First-principles data

orthorhombic calcium bromide by GGA-PBE => calculated smallest direct band-gap energy Eg,dir 4.57 eV
hemimorphite (Zn4Si2O7(OH)2·H2O) by AM05 => calculated smallest direct band-gap energy Eg,dir 3.52 eV
orthorhombic iodine, at the r2SCAN+rVV10 geometry by G₀W₀@r2SCAN => calculated smallest direct band-gap energy Eg,dir 2.19 eV [experiment: band gap = 1.35 eV (electrical and photoconductivity measurements)]
barium zinc tungstate (Fm-3m, cubic), using the r²SCAN-relaxed structure by HLE17 => calculated smallest direct band-gap energy Eg,dir 3.25 eV
Tl2Hg3Te4 (C2/c, monoclinic), at the r2SCAN+rVV10 geometry by HSE => calculated smallest direct band-gap energy Eg,dir 1.31 eV [experiment: optical gap = 0.9 eV (at an unstated temperature)]
BaLa2In2S7 (Pbam, orthorhombic), using the r²SCAN-relaxed structure by DD-r2SCANH with spin-orbit coupling => calculated smallest direct band-gap energy Eg,dir 2.63 eV
magnesium chromite (Fd-3m, cubic) by HSEsol => calculated smallest direct band-gap energy Eg,dir 4.63 eV [experiment: MgCr2O4 (Fd-3m): band gap = 3.1 eV (nanostructure)]
Rb2In2(Te4O10)(TeO3)2 (P-1, triclinic), using the r²SCAN-relaxed structure by HISS => calculated smallest direct band-gap energy Eg,dir 4.96 eV
Pb2Nb2O3(SeO3)4 (C2/c, monoclinic) by B3LYP => calculated smallest direct band-gap energy Eg,dir 4.49 eV
rock-salt lead selenide (Fm-3m, cubic), at the r2SCAN+rVV10 geometry by G₀W₀@r2SCAN => calculated smallest direct band-gap energy Eg,dir 0.87 eV [experiment: smallest direct gap = 0.29 eV (rocksalt, 300 K)]
cubic Hf3N4 (I-43d) by LAK => calculated smallest direct band-gap energy Eg,dir 1.58 eV [experiment: band gap = 1.8 eV (cubic Th3P4 type, nearly direct; spectroscopy combined with theory, soft X-ray spectroscopy)]
zinc phosphorus trisulfide (C2/m, monoclinic), at the r2SCAN+rVV10 geometry by HISS => calculated smallest direct band-gap energy Eg,dir 4.08 eV
tetragonal perovskite lead titanate by vdW-DF3-opt2 => calculated smallest direct band-gap energy Eg,dir 2.28 eV
zircon lutetium orthovanadate by MS2 => calculated smallest direct band-gap energy Eg,dir 3.24 eV [experiment: band gap = 3.87 eV (luminescence excitation spectra)]
K3CdB5O10 (P21/c, monoclinic) by r²SCAN => calculated smallest direct band-gap energy Eg,dir 4.54 eV
tungsten oxytetrachloride (I4, tetragonal) by GGA-PBE => calculated smallest direct band-gap energy Eg,dir 2.00 eV
NaInO2 (R-3m), on the r2SCAN structure by G₀W₀@HSE06 => calculated smallest direct band-gap energy Eg,dir 4.76 eV [experiment: band gap = 3.9 eV (powder)]
B1 barium telluride, at the r2SCAN+rVV10 geometry by QSGW => calculated smallest direct band-gap energy Eg,dir 3.93 eV
CsNbB2O6 (Pmn21, orthorhombic) by PBE+D3 => calculated smallest direct band-gap energy Eg,dir 3.51 eV
bowieite (rhodium(III) sulfide), using the r²SCAN-relaxed structure by LC-ωPBE => calculated smallest direct band-gap energy Eg,dir 5.43 eV [experiment: band gap = 0.8 eV (300 K, thermal activation)]
bismuthinite (Bi2S3) (Pnma) by r2SCAN-L => calculated smallest direct band-gap energy Eg,dir 1.61 eV [experiment: Bi2S3 (Pnma): smallest direct gap = 1.7 eV (electrodeposited film)]
Na2In2SiS6 (Cc, monoclinic) by r2SCAN0 => calculated smallest direct band-gap energy Eg,dir 4.51 eV [experiment: band gap = 3.27 eV (monoclinic)]
antimony sulfobromide (Pnma, orthorhombic) by r2SCANh => calculated smallest direct band-gap energy Eg,dir 2.65 eV [experiment: band gap = 2.22 eV]
rock-salt rubidium iodide (Fm-3m, cubic) by HSE06+D3 => calculated smallest direct band-gap energy Eg,dir 5.02 eV [experiment: band gap = 6.1 eV (rocksalt)]